DFT results

Compound & Space group & Case & Theory & Remark & Result & measured \\
\hline
CdAlAsS & R3m, No. 160 & - & r²SCAN & - & volumetric mass density 4.29 g/cm^3; formation energy ΔE$_{cp}$ relative to the most competing phases -27 meV/atom; cohesive energy of the solid 3.37 eV atom⁻¹ & - \\
M'-type dysprosium orthotantalate & - & - & r²SCAN & - & hole polaron level above the VBM 1.83 eV; hole self-trapping energy 0.482 eV & - \\
Hf3Rh4 & R-3 & (3-2-12) surface & r²SCAN & - & workfunction 4.34 eV & - \\
(107)-oriented Fe$_{3}$Pt$_{2}$ surface & I4/mmm, No. 139 & - & r²SCAN & - & workfunction 4.58 eV & - \\
BiO$_{2}$ (dibismuth tetroxide) & C2/c, No. 15 & - & optB86b-vdW & - & net magnetization 0.00 μ_B/atom & - \\
La3Ni3Si7 & Amm2 & - & r²SCAN & - & net magnetization 0.00 μ_B/atom & - \\
(110)-oriented Ir$_{3}$Al$_{2}$C surface & P4$_{1}$32, No. 213 & - & r²SCAN & - & workfunction 4.47 eV & - \\
(101)-oriented Y$_{2}$Al$_{3}$Si$_{4}$ surface & Cmce, No. 64 & - & r²SCAN & - & surface energy 0.87 J m-2 & - \\
ordered Ge$_{0.25}$Si$_{0.75}$O$_{2}$ & P3$_{2}$21, No. 154 & - & r²SCAN & - & modulus of elasticity in shear 39 GPa; Young's modulus 90 GPa & - \\
Na$_{3}$Ca$_{3}$AlSb$_{4}$ & P6$_{3}$mc, No. 186 & - & r2SCAN+rVV10 & - & formation energy from the elements -0.87 eV atom⁻¹ & - \\
SbB$_{3}$O$_{6}$ & C2, No. 5 & - & the study of doping limits (r2SCAN, against HSE06's band edges) & - & E$_{CBM}$ − E$_{pin}$ for n-type doping 1.14 eV; E$_{F}$ − E$_{V}$ at the p-type doping limit 0.66 eV & - \\
KSnAs & P63mc & - & r2SCAN+rVV10 & - & mean atomic volume 31.0 Å^3/atom & volume = 31.13 Å³/atom (diffraction) \\
caesium silver antimony chloride double perovskite & Fm$\bar{3}$m, No. 225 & - & r2SCAN+rVV10 & - & formation energy from the elements -1.59 eV atom⁻¹ & - \\
HfCuSi$_{2}$ & P4/nmm, No. 129 & - & r2SCAN, from the Fermi surface & - & average plasma frequency 4.44 eV & - \\
(110)-oriented Sc$_{4}$BiS$_{2}$ surface & Cmcm, No. 63 & - & r2SCAN+rVV10 & - & surface energy 1.14 J m-2 & - \\
BaZr$_{2}$O$_{5}$ & Pnma, No. 62 & - & derived from a search for surface states (r2SCAN) & may differ on a face or cut of like energy & surface band gap as a percentage of the bulk gap at the semi-local level 95 % & - \\
(103)-oriented CaLaCo$_{4}$Ge$_{4}$ surface & P4/mmm, No. 123 & - & r²SCAN & - & surface energy 1.11 J m-2 & - \\
anatase titanium(IV) oxide & - & - & r2SCAN+U & - & modulus of elasticity in shear 62 GPa; Young's modulus 170 GPa & TiO2 (P42/mnm): shear modulus = 111.6 GPa (Hill average of measured elastic constants); TiO2 (tetragonal): Young's modulus = 280 GPa \\
Ni$_{5}$SbTe$_{2}$ & I4/mmm, No. 139 & - & r2SCAN+rVV10 & - & bulk modulus B$_{0}$ 50 GPa & - \\
Zn4Te3Se & Pmm2 & - & derived from HSE06, and from the study of doping limits (r2SCAN+rVV10, against HSE06's band edges) & - & energy difference between the n-type and p-type doping limits 2.37 eV & - \\
(01$\bar{1}$2)-oriented CuIrF$_{6}$ surface & R$\bar{3}$, No. 148 & - & r2SCAN+rVV10 & - & depth of the conduction band minimum below the vacuum level in semilocal DFT 7.11 eV; ionization potential (semilocal DFT) 7.31 eV & - \\
(001)-oriented Pd$_{8}$Ga$_{2}$Te surface & P4/mmm, No. 123 & - & r²SCAN & - & workfunction 4.91 eV & - \\
(110)-oriented ordered Hf$_{0.5}$Ti$_{0.5}$Rh surface & P4/mmm, No. 123 & - & r²SCAN & - & surface energy 1.96 J m-2 & - \\
(11$\bar{2}$)-oriented K$_{2}$Nb$_{3}$Br$_{9}$ surface & C2/m, No. 12 & - & r2SCAN+rVV10 & - & surface energy 0.24 J m-2 & - \\
La2FeN3 & Immm & neutral N vacancy, N-rich & r2SCAN+rVV10 & - & formation energy E$_{f}$ 0.99 eV & - \\
RbO$_{3}$ (rubidium ozonide) & P2$_{1}$, No. 4 & - & HSE & - & calculated direct band gap 3.65 eV; calculated E$_{gap}$ with SO coupling 3.03 eV & - \\
(10$\bar{1}$)-oriented low-temperature monoclinic barium bismuth oxide surface & P2$_{1}$/c, No. 14 & - & r²SCAN & - & surface energy 0.70 J m-2 & - \\
double perovskite LiSr$_{2}$ReO$_{6}$ & I4/m, No. 87 & - & HSE & - & mean atomic volume 12.2 Å^3/atom & - \\
Cd24Zn7VO32 & Cm & - & r²SCAN & - & formation energy from the elements -1.33 eV atom⁻¹ & - \\
Na$_{6}$PdSn$_{2}$ & R$\bar{3}$m, No. 166 & - & r²SCAN & - & calculated energy gap 0.00 eV & - \\
PtSnSe & P2$_{1}$3, No. 198 & - & r²SCAN & - & formation energy from the elements -0.63 eV atom⁻¹ & - \\
(11$\bar{2}$0)-oriented Ti$_{13}$Co$_{8}$Al$_{9}$ surface & R3m, No. 160 & - & r²SCAN & - & surface energy 2.31 J m-2 & - \\